Task: estimate the HSE result for W4Ru3 (R3m).
Answer: E_form 0.17 eV per atom

Task: estimate the evGW0@r2SCAN result for CuPt-ordered InAlP2 (R3m) (pressurized to 3 GPa).
Answer: calculated Eg (direct) 2.832 eV
When Al0.5In0.5P (alloy, F-43m) is measured, the smallest direct gap is 2.69 eV (film, 5 K).

Task: estimate the PET-OMAD-S (machine-learned potential) result for Cd3Pt4Al (I4/mmm).
Answer: lowest zone-centre optic mode frequency (negative when imaginary) 66.08 1/cm

Q: What does GGA-PBEsol give for Bi2In2S5O (P1) (biaxial ε∥ = -0.75%, (010) plane)?
A: The lowest zone-centre optic mode frequency (negative when imaginary) is 43.75 1/cm, the average high-frequency dielectric constant is 10.56 and the direction-averaged n(0) is 3.250.

Q: What does LDA give for Ga2Se2Te (R-3m) (-0.5% biaxial strain in the (0001) plane)?
A: The atomic volume is 22.3 Å^3/atom.
As measured, unstrained Ga2Se2Te (I41md) has a volume of 28.26 Å³/atom (diffraction).

Q: What does GGA-PBEsol give for CaPbHf2O6 (Imm2)?
A: The me* is 0.51 m0.

Task: estimate the GGA-PBEsol result for Ba2ZrSnO6 (Fm-3m) (remark: doubtful: the cell and its end members may not have kept one structure).
Answer: enthalpy of mixing ΔH_mix from the Pm-3m end members BaSnO3 and BaZrO3 -29.09 meV atom⁻¹

Task: estimate the MACE-MPA-0 (machine-learned potential) result for In3WTe2 (I4/mmm).
Answer: lowest zone-centre optic mode frequency (negative when imaginary) 28.96 1/cm

Task: estimate the HSE result for HfZr3O8 (I-42m).
Answer: calculated band gap Eg 5.83 eV

Q: What does GGA-PBEsol give for ZrAl3-type Pd3In (I4/mmm) (biaxial ε∥ = -2%, (100) plane) (remark: without LO-TO splitting)?
A: The maximum zone-center phonon frequency (no LO-TO splitting) is 220 1/cm.

Task: estimate the r2SCAN+D3(BJ) result for BeO (beryllia) (P4_2/mnm).
Answer: atomic volume 7.0 Å^3/atom
When it is measured, the volume is 6.97 Å³/atom (diffraction).

Q: What does LDA give for Ba2IrZnN (P4/mmm)?
A: The atomic volume is 23.4 Å^3/atom.

Q: What does GGA-PBEsol give for ZnCd4S3Te2 (P1) (remark: doubtful)?
A: The static relative permittivity is 11.3.

Task: estimate the M06-SX result for Ag5BiF8 (C2/m).
Answer: calculated band gap Eg 3.66 eV

Q: What does GGA-PBEsol give for Zr3Ti2NbN6 (P3m1)?
A: The E_form is -1.77 eV per atom.

Q: What does vdW-DF3-opt2 give for Y2CuAgSn (Amm2)?
A: The E_form is -0.50 eV per atom.

Task: estimate the GGA-PBEsol result for Pd5Sn (C2/m).
Answer: lowest zone-centre optic mode frequency (negative when imaginary) 104.3 1/cm

Q: What does HSE give for Zn4SnSiO8 (I-4) (remark: doubtful: the cell and its end members may not have kept one structure)?
A: The enthalpy of mixing ΔH_mix from the I-42d end members Zn2SiO4 and Zn2SnO4 is 30.01 meV atom⁻¹.

Q: What does HSE give for La6Cu2SiGeSe14 (P3) (under uniaxial strain of -2.4% in the [1-100] direction)?
A: The calculated Eg (direct) is 2.415 eV, the energy difference ΔE with respect to the unstrained lattice is 3.645 meV atom⁻¹ and the uniaxial tensile stress (negative in compression) is -1.892 GPa.

Q: What does r²SCAN give for Ru2Al3 (I4/mmm) (under uniaxial strain of -1% in the [100] direction)?
A: The c lattice constant is 14.31 Å, the crystal density is 6.984 g cm⁻³, the avg. NN distance rNN is 2.535 Å, the d_min(Al–first shell) is 2.507 Å, the maximum first-shell Al–neighbour separation r_max is 3.087 Å and the mean lateral strain ε_lat is 0.284 %.

Task: estimate the HSE result for Ga2AsSb (P3m1) (pressurized to 2 GPa).
Answer: calculated band gap Eg 0.26 eV
Measurements on GaAs0.5Sb0.5 (alloy, F-43m) at ambient pressure find a band gap of 0.81 eV.

Q: What does r2SCAN-L give for Rh5Ni (P4/mmm) (under uniaxial strain of -2% in the [001] direction)?
A: The density of states within about 0.2 eV of the Fermi energy is 1.457 states/eV per atom, the energy difference ΔE with respect to the unstrained lattice is 3.836 meV atom⁻¹ and the uniaxial tensile stress (negative in compression) is -4.736 GPa.

Q: What does r2SCAN+D3(BJ) give for InBiSe (P21/m)?
A: The me* is 0.14 m0.

Task: estimate the LDA result for BaCuSn3 (I4mm) (remark: doubtful: it includes the strain energy of another functional's geometry).
Answer: E_form -0.44 eV per atom

Task: estimate the r²SCAN result for Sr2RuGa (R3m) ((0001) in-plane biaxial strain of +1.5%, no out-of-plane cell relaxation).
Answer: density of states within about 0.2 eV of the Fermi energy 0.795 states/eV per atom, average electron speed at the Fermi level 3.868 10⁵ m/s, energy difference ΔE with respect to the unstrained lattice 5.174 meV atom⁻¹ and avg. in-plane stress (+ = tension) 1.601 GPa

Q: What does GGA-PBEsol give for LaCu2GaGe (I4mm)?
A: The lowest zone-centre optic mode frequency (negative when imaginary) is 53.05 1/cm, the basal-plane resistivity due to electron-phonon scattering at 300 K is 16.15 uOhm cm, the phonon contribution to the c-axis resistivity at 300 K is 11.49 uOhm cm, the e-ph coupling constant is 0.342 and the electron mean free path at 300 K is 9.854 nm.

Task: estimate the r²SCAN result for Pb3Ge2Se2Te3 (R3m).
Answer: crystal density 7.211 g cm⁻³, avg. NN distance rNN 2.949 Å, cell parameter a 4.333 Å and avg. NN distance at the Ge site (6 neighbors) 3.024 Å

Q: What does r²SCAN give for MgZnCd2Te4 (Pm)?
A: The static relative permittivity is 9.6.

Q: What does GGA-PBEsol give for GaAlP2 (P-4m2)?
A: The atomic volume is 20.3 Å^3/atom.

Q: What does MS2 give for V2PdN (P6_3/mmc) (using the Ti2PdN cell parameters)?
A: The density of states within about 0.2 eV of the Fermi energy is 0.703 states/eV per atom.

Q: What does HSE give for InGa2BP4 (R3m) ((0001) in-plane biaxial strain of +1%, no out-of-plane cell relaxation)?
A: The calculated Eg (direct) is 0.825 eV, the energy difference ΔE with respect to the unstrained lattice is 2.455 meV atom⁻¹ and the avg. in-plane stress (+ = tension) is 1.987 GPa.

Task: estimate the LDA result for CdGa2Se2Te2 (C2).
Answer: atomic volume 27.3 Å^3/atom